Lattice constant c: theory against experiment

Rb2LiFeF6 (R-3m). Calculations give 29.21 Å with PBE+U. Experiment gives 28.79 Å (12L elpasolite, Cs2NaCrF6 type).

sudovikovite (PtSe2). Calculations give 4.848 Å with GGA-PBEsol, 5.163 Å with rVV10 and 5.227 Å with r2SCAN+D3(BJ). Measurements give 5.062 Å (trigonal, C6) and 5.031 Å (diffraction).

Ba3Er2O5Cl2 (I4/mmm). Calculations give 24.66 Å with GGA-PBEsol. In the lab it is 24.637 Å (single crystal, 200 K, single-crystal X-ray diffraction).

Nd3CoGaS7 (P63). Calculations give 6.245 Å with GGA-PBE. Experiment gives 6.06 Å (powder XRD).

rhombohedral BaTiO3. Calculations give 6.871 Å with LDA, 7.097 Å with GGA-PBE and 6.982 Å with r²SCAN. In the lab it is 6.954 Å (diffraction), 6.954 Å (diffraction), 6.953 Å (diffraction) and 6.955 Å (diffraction).

AmCl3 (P63/m). Calculations give 4.119 Å with GGA-PBEsol. Experiment gives 4.214 Å (hexagonal) and 4.25 Å (hexagonal).

MnPt (P4/mmm). Calculations give 3.691 Å with GGA-PBEsol, 3.662 Å with LDA and 3.658 Å with r²SCAN. In the lab it is 3.665 Å (L1_0, primitive tetragonal cell), 3.67 Å (powder) and 3.669 Å (diffraction).

α-Ti. Calculations give 4.632 Å with HSE06, 4.527 Å with LDA and 4.637 Å with r²SCAN. In the lab it is 4.7 Å (hcp (A3)), 4.71 Å (hcp) and 4.681 Å (α (hcp), XRD).